Calculated properties

Calculations on Sn2AsI in R-3m (at 3 GPa) with TPSS yield an electronic density of states near the Fermi level (within about 0.2 eV) of 0.143 states/eV per atom. Calculations on YFe₅ in P6/mmm, No. 191 (-1% biaxial strain in the (0001) plane) with GGA-PBEsol yield an electronic density of states near the Fermi level (within about 0.2 eV) of 0.872 states/eV per atom, a degree of spin polarisation around E_F of 4.80 %, a maximum site-projected spin moment of 1.926 μ_B, an elastic strain energy of 2.412 meV atom⁻¹ and a ⟨σ_∥⟩ (tension positive) of -2.874 GPa. With BLYP, we obtain for Ba₂Sc₄ZrNbO₁₂ in Pm, No. 6 (remark: doubtful) an electronic density of states near the Fermi level (within about 0.4 eV) of 0.139 states/eV per atom. With GGA-PBEsol, we obtain for an ultrathin sheet of GeSSe (+3% biaxial strain in its plane) (remark: doubtful) an ionization potential of 6.32 eV. With GGA-PBEsol, we obtain for SrMgSe2 in R-3m (-2.25% biaxial strain in the (0001) plane) an elastic strain energy of 8.239 meV atom⁻¹ and a ⟨σ_∥⟩ (tension positive) of -2.402 GPa. Calculations on Co₃NiCu₄ in C2, No. 5 (-0.5% biaxial strain in the (100) plane) with GGA-PBEsol yield an electronic density of states near the Fermi level (within about 0.2 eV) of 1.038 states/eV per atom, a degree of spin polarisation around E_F of -68.10 %, a maximum site-projected spin moment of 1.565 μ_B, an elastic strain energy of 0.741 meV atom⁻¹ and a ⟨σ_∥⟩ (tension positive) of -2.087 GPa. Calculations on Nb₂Mo₂CN₃ in P2/m, No. 10 (-2% uniaxial strain along [010]) with GGA-PBE yield an electronic density of states near the Fermi level (within about 0.2 eV) of 0.289 states/eV per atom, an elastic strain energy of 6.899 meV atom⁻¹ and a tension-positive uniaxial stress of -10.52 GPa. Calculations on RbCd₄P₃ in R3̄m, No. 166 (on the lattice of KCd4P3) with PET-OMat-S (machine-learned potential) yield a lowest zone-centre optic mode frequency (negative when imaginary) of 41.17 cm⁻¹. Calculations on La₂Ag₃Cu₃Al₄ in Amm2, No. 38 (-0.8% uniaxial strain along [010]) with PET-OMAD-S (machine-learned potential) yield an average volume per atom of 18.0 Å³ per atom. With PBE+D3(BJ), we obtain for GeF4 in I4/mmm (at 2 GPa) a theoretical minimum direct band gap of 3.978 eV. Calculations on TiTa₂ in Fd3̄m, No. 227 (on the lattice of HfTa2) with WC yield a theoretical bandgap of 0.00 eV. Calculations on wurtzite SiGe in P63mc with GGA-PBEsol yield a modulus of rigidity (Hill average) of 55.89 GPa, a Young's modulus E in the Hill approximation of 136.4 GPa, a ΔE (vs. Imm2 phase) of 21.34 meV atom⁻¹, a VRH Poisson's ratio of 0.220 and a Vickers hardness (empirical model) of 8.439 GPa. Calculations on CeBiSe₂Cl₂ in P4mm, No. 99 with PBE+D3(BJ) yield a crystallographic density D_x of 6.559 g/cm3, a nearest-neighbor distance averaged over all atoms of 2.822 angstrom, an a-axis lattice constant of 4.312 angstrom, a c of 7.870 angstrom and an average nearest-neighbor distance at the 9-coordinate Ce site of 3.002 angstrom. Calculations on Sr₂IrVO₆ in I4/m, No. 87 with GGA-PBE yield an average volume per atom of 12.1 Å³ per atom. With GFN1-xTB (tight binding), we obtain for Ti₂N in R3̄m, No. 166 an average volume per atom of 12.2 Å³ per atom. In the lab, Ti2N (I41/amd) shows a volume of 12.58 Å³/atom (diffraction). Calculations on Cs₂SnBrClI₄ in I4mm, No. 107 with HSE03 yield a theoretical bandgap of 1.11 eV.